Simulation summary

CrCo7 (space group P4/mmm) by DFT (PBEsol) (remark: doubtful) -> net moment 1.0 μB per atom
Zr3Au2In (space group P4/mmm) by MS2 -> density of states within about 0.2 eV of the Fermi level 0.852 states/eV per atom
SnGeSc4S8 (space group R3m), on the lattice of SnGeSc4Se8 by mBJ -> computed smallest direct gap 1.772 eV
Ta2Co (space group I4/mcm), +1.6% uniaxial strain along [001] by DFT (PBEsol) -> energy relative to the unstrained cell 3.727 meV/atom, uniaxial stress, positive in tension 4.916 GPa
Hf2CN (space group I41/amd) by hybrid DFT (HSE06) -> density of states within about 0.4 eV of the Fermi level 0.169 states/eV per atom
Sr2Bi2O2Se3 (space group C2/m), +3% biaxial strain in the (001) plane by hybrid DFT (HSE06) -> volume 26 Å³ per atom [experiment: unstrained Sr2Bi2O2Se3 (P21/c): volume 24.33 Å³/atom (295 K, diffraction)]
LiCd2InSe4 (space group I-42m), +3% biaxial strain in the (001) plane, other dimensions held by DFT (r2SCAN) -> mean electron mass 0.16 electron masses
Au4In3Sn3Sb2 (space group R3m), +0.5% biaxial strain in the (0001) plane by OFR2 -> density of states within about 0.4 eV of the Fermi level 0.435 states/eV per atom
ZrSnPt3Se10 (space group P3m1), +1.6% biaxial strain in the (0001) plane, other dimensions held by HSE06+D3(BJ) -> computed band gap 0.0 eV
Nb2C3 (space group Cmcm) by PBEsol+DMFT -> largest lasting moment of a d shell in the paramagnet 0.090 μB, largest instantaneous moment of a d shell 1.664 μB, mass enhancement of the quasiparticles 1.051
Zn3Hg2S4Te (space group Imm2) by Stillinger-Weber (force field) -> volume 23 Å³ per atom
SnS2 (space group Fd-3m) by hybrid DFT (HSE06) -> computed band gap 2.2 eV [experiment: SnS2 (P-3m1): band gap 2.34 eV (indirect absorption edge at 5-300 K)]
36H-silicon carbide (space group P3m1) by Vashishta (force field) -> volume 10 Å³ per atom [experiment: volume 10.33 Å³/atom (diffraction)]
Ag2HgGeSeTe3 (space group Aem2), Cm order with 42% unlike pairs by DFT (LDA) (remark: doubtful: it includes the strain energy of another functional's geometry) -> energy relative to the Cm order with 50% unlike pairs -2.052 meV/atom
RuPt4Zn (space group P4/mmm) by hybrid DFT (HSE06) -> bulk modulus 253 GPa
V2TeSe6 (space group P-31m) by rev-vdW-DF2 -> volume 23 Å³ per atom
moganite (silica) by DFT (r2SCAN) -> lattice constant a 13.81 Å, lattice constant b 4.858 Å, lattice constant c 8.723 Å, density 2.629 g/cm³, mean distance to the nearest neighbour 1.612 Å, β of the conventional cell 128.9 ° [experiment: SiO2 (phase not stated): density 2.65 g/cm³ (crystalline)]
C4H4O2 (space group P21), at 0.5 GPa by DD-r2SCANH -> computed band gap 7.1 eV
ordered Ta0.5Nb0.5Te4 (space group P422) by DFT (r2SCAN) -> volume 30 Å³ per atom
Cd3Hg2ZnTe6 (space group Cm), -3% biaxial strain in the (001) plane by Stillinger-Weber (force field) -> energy relative to the unstrained cell 14.37 meV/atom, mean in-plane stress, positive in tension -2.360 GPa
Ge2TiSnO6 (space group Fm-3m) by DFT (r2SCAN) -> volume 12 Å³ per atom
hafnium silicate (space group F-43m), +1.2% uniaxial strain along [110] by DFT (PBEsol) -> lowest optical phonon at the zone centre (negative if imaginary) 48.34 cm⁻¹, mean electronic relative permittivity 2.257, long-wavelength refractive index (mean over directions) 1.502 [experiment: unstrained HfSiO4 (phase not stated): electronic permittivity 3.8]
ordered Si0.25Ge0.75 (space group P3m1), +3% biaxial strain in the (0001) plane by DFT (PBEsol) -> energy relative to the unstrained cell 19.73 meV/atom, mean in-plane stress, positive in tension 4.610 GPa
La4FeCuCo2Ge8 (space group Cm), at 5 GPa by DFT (r2SCAN) -> density of states within about 0.4 eV of the Fermi level 0.491 states/eV per atom
Sr2PtZn (space group P21/m) by DFT (r2SCAN) -> density of states within about 0.2 eV of the Fermi level 0.517 states/eV per atom
Ti3WRu3Co (space group P4mm) by MACE-MPA-0 (machine-learned potential) -> volume 14 Å³ per atom
Mg2NiO4 (space group Cmmm), on the lattice of Mg2PdO4 by DFT (r2SCAN) (remark: doubtful) -> mean electron mass 1.29 electron masses
Sn6Ge7Pb3 (space group Pm) by SevenNet-l3i5 (machine-learned potential) -> volume 32 Å³ per atom
SiGe4 (space group R-3m) by DFT (PBEsol) -> volume 22 Å³ per atom
CrPt6Tl (space group P4/mmm) by OFR2 -> volume 16 Å³ per atom
Re2MoSe2Te4 (space group P3m1) by rVV10 -> volume 26 Å³ per atom
Mg2Co2Si3 (space group C2/m) by DFT (PBEsol) -> density of states within about 0.2 eV of the Fermi level 0.316 states/eV per atom